DFT results

Within SevenNet-l3i5 (machine-learned potential), Ba$_2$TiZrO$_6$ (space group No. 123) is found to have a bulk modulus B$_0$ of 154 GPa.
In the lab, NbP (I41md) shows a bulk modulus of 207 GPa (synchrotron XRD in a diamond anvil cell). Within PET-OMat-S (machine-learned potential), NbP (space group No. 187) is found to have a bulk modulus B$_0$ of 184 GPa.
Within r2SCAN+rVV10, PbSb$_2$O$_6$ (space group No. 146) is found to have a bulk modulus B$_0$ of 59 GPa.
Experimentally, Ag (Fm-3m) has a bulk modulus of 104 GPa (fcc). Ag was studied in DFT-PBE, where its bulk modulus B$_0$ equals 92 GPa.